La2O2Te (I4/mmm, #139) / HSE06 / unit-cell parameter a 4.118 Å / unit cell dimension c 13.147 Å; vs experiment: a = 4.113, c = 13.08 Å (diffraction)
Li2SiO3 (Cmc21, #36) / RPBE / unit-cell parameter a 9.568 Å / unit-cell edge length b 5.517 Å / unit cell dimension c 4.795 Å; vs experiment: a = 9.36, b = 5.395, c = 4.675 Å (diffraction, on the paper's own axes)
CaC2-type CeC2 / optB88-vdW / unit-cell parameter a 3.778 Å / unit cell dimension c 6.334 Å; vs experiment: a = 3.88, c = 6.49 Å (C11)
rhombohedral CrBr3 / rVV10 / unit-cell parameter a 6.396 Å / unit cell dimension c 18.209 Å; vs experiment: a = 6.27, c = 18.269 Å (rhombohedral layered, 300 K, hexagonal setting, X-ray powder diffraction)
BaFeSi4O10 (P4/ncc) / HSE06+D3 (remark: D3 may have made this false) / unit-cell parameter a 7.510 Å / unit cell dimension c 16.019 Å; vs experiment: a = 7.495, c = 16.05 Å (gillespite, X-ray diffraction)
Na2IrO3 (C2/m, #12) / vdW-DF2 / unit-cell parameter a 5.621 Å / unit-cell edge length b 9.700 Å / unit cell dimension c 5.671 Å / beta 109.68 °; vs experiment: a = 5.43, b = 9.4, c = 5.61 Å (single crystal, single-crystal XRD, on the paper's own axes)
Tl2Te (C2/c, #15) / r2SCAN+D4 / unit-cell parameter a 15.905 Å / unit-cell edge length b 9.065 Å / unit cell dimension c 31.564 Å / beta 100.29 °
Heusler Co2TiGa / PBEsol / unit-cell parameter a 5.754 Å; vs experiment: a = 5.85 Å (Heusler)
buetschliite (K2Ca(CO3)2) / r2SCAN / unit-cell parameter a 5.381 Å / unit cell dimension c 17.994 Å; vs experiment: a = 5.387, c = 18.16 Å (diffraction)
SrIn2O4 (Pnma, #62) / revTPSS / unit-cell parameter a 9.854 Å / unit-cell edge length b 3.292 Å / unit cell dimension c 11.551 Å; vs experiment: a = 9.809, b = 3.265, c = 11.449 Å (diffraction, on the paper's own axes)
orthorhombic perovskite ScAlO3 / HSEsol / unit-cell parameter a 5.185 Å / unit-cell edge length b 7.150 Å / unit cell dimension c 4.890 Å; vs experiment: a = 5.231, b = 7.2, c = 4.936 Å (293 K, diffraction, on the paper's own axes)
marcasite-type OsSb2 / r2SCAN+rVV10 / unit-cell parameter a 5.953 Å / unit-cell edge length b 6.703 Å / unit cell dimension c 3.225 Å; vs experiment: a = 5.941, b = 6.687, c = 3.211 Å (diffraction, on the paper's own axes)
PbSiO3 (P2/c) / LDA / unit-cell parameter a 11.038 Å / unit-cell edge length b 6.937 Å / unit cell dimension c 12.791 Å / beta 119.45 °; vs experiment: a = 11.195, b = 7.037 Å (single crystal, single-crystal X-ray diffraction, on the paper's own axes)
SrHI3O9 (P21/c, #14) / vdW-DF3-opt2 / unit-cell parameter a 7.018 Å / unit-cell edge length b 15.871 Å / unit cell dimension c 7.298 Å / beta 93.44 °
B2 ScIr (Pm-3m) / optB88-vdW / unit-cell parameter a 3.222 Å; vs experiment: a = 3.205 Å (CsCl type)
RbCu2VS4 (Ama2, #40) / vdW-DF2 / unit-cell parameter a 7.630 Å / unit-cell edge length b 18.679 Å / unit cell dimension c 5.575 Å; vs experiment: a = 7.382, b = 18.187, c = 5.413 Å (293 K, diffraction, on the paper's own axes)